DFT (PBEsol) predicts that Rh_In× in tetragonal In₄RhIr₃ in No. 139 (32-site supercell) has an average DOS within approximately ±0.4 eV of the Fermi level of 0.564 states/eV per atom. r²SCAN+rVV10 predicts that a neutral N vacancy (site 2 of 6) in ScAl5N6 in P3m1 (48-atom cell, from the pure elements) has a defect formation energy of 4.50 eV. HSE06 hybrid DFT gives the (100) surface of matlockite-type BaFCl in P4/nmm (8.7 Å film) a calculated smallest direct gap of 6.243 eV. r2SCAN meta-GGA gives a neutral C interstitial in Y2Co3Ge in R-3m (24-atom cell) a spin polarization P close to the Fermi level of -23.07 %, a total magnetization of the cell of 10.13 μB and a highest spin moment of any atom of 1.531 μB. DFT-LDA predicts that I_S (next to 2 Ac, 1 La and 3 Rb) in monoclinic LaAcRb₂S₄ in No. 10 (1 of 16 replaced) has a calculated largest spacing between adjacent energy levels near the Fermi level of 2.490 eV and a calculated E_gap (HOMO-LUMO) of 0.000 eV. vdW-DF3-opt1 predicts that tetragonal Ni₂Mo(001) in No. 139 (film thickness 16.1 Å) has a work function Φ of 4.50 eV. PBEsol+DMFT gives hexagonal Co₆BSi₂ in No. 189 a maximum dynamically screened moment of a d shell in the paramagnetic state of 0.397 μB, a maximum short-time (τ = 0) d-shell moment of 1.446 μB and a ratio of the quasiparticle effective mass to the band mass of 1.679. N12 gives tetragonal Ag₂PtY(100) in No. 139 (film thickness 4.0 Å) an average DOS within approximately ±0.2 eV of the Fermi level of 0.662 states/eV per atom. optB88-vdW gives Sn_Al in hexagonal Al₂Pt₃Mg₃ in No. 193 (1 of 8 replaced) an average DOS within approximately ±0.4 eV of the Fermi level of 0.332 states/eV per atom. HSE03 gives tetragonal HgLiFrSe₂(100) in No. 119 (film thickness 4.4 Å) an IP of 5.22 eV. HSE06 hybrid DFT gives double perovskite WMgCa₂O₆ a lattice parameter along the a axis of 5.404 Å, a lattice parameter b of 5.555 Å, a cell length c of 9.401 Å, a density of 5.519 g/cm^3, a ⟨dNN⟩ of 2.011 Å and a ∠(a, c) of the conventional cell of 125.0 deg. When WMgCa2O6 (P21/c) is measured, a = 5.422, b = 5.547 Å (powder X-ray diffraction, on the paper's own axes). DFT (PBEsol) gives tetragonal BiVLu₂O₈ in No. 82 a formation enthalpy of -2.50 eV atom⁻¹. r2SCAN meta-GGA predicts that a neutral P interstitial in Al6BP7 in R3m (42-atom cell) (remark: doubtful: a label or description may not fit the structure that was computed) has a largest host-atom relaxation distance of 0.771 Å. vdW-DF3-opt1 predicts that a neutral Se vacancy (site 2 of 3) in WMo2S3Se3 in P3m1 (36-atom cell, from the pure elements) has a defect formation energy of 2.77 eV. DFT (PBEsol) gives tetragonal Pd₇Nb in No. 139 a min. optical phonon freq. at Γ (imag. as negative) of 112.0 1/cm. DFT-LDA predicts that orthorhombic Cd₃Y in No. 71 has an average DOS within approximately ±0.4 eV of the Fermi level of 0.336 states/eV per atom.